Calculations on NbTe₄I (space group C2/c) with r²SCAN+D4 yield a holes' least distance to the next band, among the states near their edge of 0.19 eV, a hole mass in the lightest direction of 0.37 mₑ, a hole mass in the heaviest direction of 2.01 mₑ, a holes' distance to the next band at their edge of 0.28 eV, a ratio of the heaviest to the lightest electron mass within the layers of 6.2 and an electron mass in the lightest direction within the layers of 0.36 mₑ.
Calculations on o-CsCu₅S₃ with HSE06 yield a calculated least direct gap of 1.23 eV. When it is measured, the band gap is 1.41 eV (UV-vis diffuse reflectance).
With r²SCAN+rVV10, we obtain for Cs2Cu5Se4 (space group Cmcm) a formation energy of -0.59 eV per atom.
Calculations on K₃Cu₃P₂ (space group R3̄m) with r²SCAN, of the electrons alone, at long wavelengths yield a birefringence of 0.525 and a refractive index of 2.634.
Calculations on Sc₂(SCN)₄S (space group C2/m) with LDA yield a static dielectric constant of 10.0.
Calculations on Ni₄Be₃Ge (space group P4/mmm) with PBEsol yield a volume of 9.6 Å³ per atom.
Calculations on TaOsAl (space group P4/nmm) with r²SCAN, at 300 K with vibrations yield a volume at 300 K with vibrations by r2SCAN of 15.33 Å³ per atom.
With r2SCAN, we obtain for AgAsS₂ (space group C2/c) an electronic permittivity of 13.24.
Calculations on La₂RhIn₈ (space group P4/mmm) with r2SCAN yield a magnetic moment of 0.00 μB per atom.
With r2SCAN, we obtain for monteponite (cadmium monoxide) a formation energy of -1.26 eV per atom. Measurements on it find a formation enthalpy of -258.2 kJ/mol (fcc, 298 K).
Calculations on BaIn₂Te₄ (space group Cccm) with r²SCAN+rVV10 yield a density of 5.51 g/cm³, an energy above competing phases of -57 meV/atom and a cohesive energy of 3.46 eV/atom.
Calculations on CsNa2Ag3P2 (space group R-3m) with r2SCAN yield a volume of 24.6 Å³ per atom.
Calculations on PbLa₂S₄ (space group P222₁) with r²SCAN+rVV10 yield a lowest optical vibration at Γ of 30 cm⁻¹ and a highest vibration at Γ, with the longitudinal shift of 291 cm⁻¹.
With PBEsol, we obtain for HfSiSe (space group P4/nmm) a resistivity at 300 K of a square wire 8 nm wide of 53.9 μΩ cm.
With r²SCAN with independent particles and HSE06's gap, at long wavelengths, we obtain for titanium oxide sulfate (space group Pnma) a long-wave birefringence by independent particles of 0.132 and a long-wave refractive index by independent particles of 1.85.
Calculations on Cs₂PbSe₂ (space group Ibam) with r2SCAN yield a calculated least direct gap of 1.97 eV.
With HSE06+D3, we obtain for stibioclaudetite (SbAsO₃) (space group P2₁/c) an electronic permittivity of 4.18, a lowest optical vibration at Γ of 38 cm⁻¹, a highest vibration at Γ, with the longitudinal shift of 846 cm⁻¹ and a birefringence within the layers of 0.127.
Calculations on La2Ir2I (space group R-3m) with r²SCAN+rVV10 yield a magnetic moment of 0.00 μB per atom.
With r2SCAN, we obtain for LiLaMg₂ (space group Cmcm) a volume of 25.9 Å³ per atom.
With a calculation of effective masses (r²SCAN on HSE06's structure, without spin-orbit coupling), we obtain for BaSrO2 (space group R-3m) a mean hole mass in r2SCAN of 1.46 mₑ, a density-of-states mass of the electrons of 1.49 mₑ, an electron mass in the lightest direction of 0.65 mₑ, an electron mass in the heaviest direction of 0.67 mₑ, an electrons' distance to the next band at their edge of 1.41 eV and a density-of-states mass of the holes of 1.77 mₑ.
Calculations on TlSbO3 (space group Fd-3m) with r²SCAN, averaged at 300 K yield a mean hole mass of 2.46 mₑ.
Calculations on PtInAl (space group R-3m) (pH: 7) with a Pourbaix diagram (r²SCAN, with tabulated energies of ions and oxides) yield a driving force to decompose in water at pH 7 and 1.23 V of 3.94 eV per atom, a share of its atoms other than O and H that dissolve or leave as gas at pH 7 and 1.23 V of 0.0 % and a volume of the solids with oxygen that it turns into at pH 7 and 1.23 V, over its own of 1.9.
Calculations on NbSeCl (space group C2/m) with HSE06 yield a calculated band gap of 0.00 eV.
Calculations on Ac₂Cu (space group R3̄m) with PBE yield a magnetic moment of 0.00 μB per atom.
With HSE06, we obtain for NaMgBi (space group P4/nmm) a calculated band gap of 0.72 eV.
Calculations on Nb₂CAs MAX phase (space group P6₃/mmc) with r2SCAN yield a magnetic moment of 0.00 μB per atom.
With PBEsol, we obtain for Mg₃Zn₅B (space group P6̄2m) a density of 4.99 g/cm³ and a states at Fermi level of 0.33 per eV per atom.
With r2SCAN, we obtain for Ba₂PtZnP₂ (space group P6̄m2) a magnetic moment of 0.06 μB per atom.
Calculations on KNaMg₂H₃F₃ (space group R32) with r2SCAN yield a calculated band gap of 5.22 eV.
Calculations on LiCeCo₂P₂ (space group P3̄m1) with r2SCAN (remark: the magnetic order is undecided) yield a magnetic moment of 0.00 μB per atom.
With r²SCAN+rVV10, we obtain for BaPb3S4 (space group Pm-3m) a volume of 27.9 Å³ per atom.
With HSE06, we obtain for Pb₂BiVO₆ (space group Cmc2₁) a calculated least direct gap of 3.99 eV.